Q: What does HSE06 give for ScHfZr2N4 (P2/m)?
A: The calculated electronic band gap is 0.00 eV.

Q: What does rev-vdW-DF2 give for Sn4S5Te3 (P3m1) ([1-100] axis strained uniaxially by +1%)?
A: The calculated electronic band gap is 0.00 eV.

Task: estimate the HSE06 result for Pb2CoO2Cl2 (I4/mmm) (remark: doubtful).
Answer: calculated electronic band gap 1.43 eV

Task: estimate the r²SCAN0 result for Mg2P2O7 (P21/c) (same cell size and shape as Fe2P2O7).
Answer: calculated electronic band gap 8.42 eV

Q: What does HSE12 give for La4Zn4SiGe3 (C2)?
A: The calculated electronic band gap is 0.00 eV.

Task: estimate the HSE06+D3(BJ) result for Zr2NbPtS8 (Imm2).
Answer: calculated electronic band gap 0.00 eV

Q: What does PBEsol+DMFT give for Ca3In3Sn2VO14 (P321)?
A: The calculated electronic band gap is 2.18 eV.

Task: estimate the rev-vdW-DF2 result for TiHfZrTaSe8 (Cm).
Answer: calculated electronic band gap 0.00 eV

Q: What does OFR2 give for hexagonal CuS?
A: The calculated electronic band gap is 0.00 eV.

Q: What does HSE06 give for BaSr4O5 (C2/m)?
A: The calculated electronic band gap is 4.42 eV.

Q: What does r2SCAN give for Ru3ZnGe2 (P4/mmm) (9 GPa)?
A: The calculated electronic band gap is 0.00 eV.

Q: What does PBEsol give for LaPt4CuGa2 (C2/m) ((001) in-plane biaxial strain of +1.5%) (remark: doubtful: it relaxed to a cell whose proportions differ from the given one's by over 8%)?
A: The calculated electronic band gap is 0.00 eV.

Q: What does B1WC give for delafossite ScCuO2 (R-3m) (+3% biaxial strain in the (0001) plane)?
A: The calculated electronic band gap is 3.61 eV.
In the lab, unstrained ScCuO2 (3-layer polytype, R-3m) shows an optical gap of 3.88 eV (powder, UV-vis absorption spectra).

Q: What does WC give for Nb3In (Pm-3n) (+1.5% uniaxial strain along [110])?
A: The calculated electronic band gap is 0.00 eV.
In experiments on unstrained Nb3In (Pm-3n), the band gap is 0 eV (a metal, no gap).

Q: What does HSE12s give for LaAg3Al2 (P6/mmm)?
A: The calculated electronic band gap is 0.00 eV.

Task: estimate the HSE06 result for Cs3Rb2CuBiSb (R3m).
Answer: calculated electronic band gap 1.22 eV

Task: estimate the HSE06+D3(BJ) result for C10H2Cl2O2S2 (P21/c) (6 GPa).
Answer: calculated electronic band gap 0.91 eV

Task: estimate the HSE06 result for Be2Mg3Se2Te3 (R3m) (+1% biaxial strain in the (0001) plane).
Answer: calculated electronic band gap 2.30 eV

Q: What does HSE06 give for Ca2LaNbO6 (P21/c)?
A: The calculated electronic band gap is 4.83 eV.

Q: What does HSE06 give for LaPdAl (P-6m2)?
A: The calculated electronic band gap is 0.00 eV.

Q: What does PBEsol+DMFT give for L21 TaCo2Al ((110) in-plane biaxial strain of -2%)?
A: The calculated electronic band gap is 0.00 eV.

Task: estimate the evGW0@r²SCAN result for C2H8N2 (P21/c) (2 GPa).
Answer: calculated electronic band gap 7.48 eV

Q: What does RS-DDH give for double perovskite Sr2AlTaO6?
A: The calculated electronic band gap is 5.77 eV.

Task: estimate the HSE06 result for Sc4Te3S4 (C2/m) (same cell size and shape as Y4Te3S4) (remark: doubtful: a control may not isolate what it is meant to, or may not be quite as described).
Answer: calculated electronic band gap 1.32 eV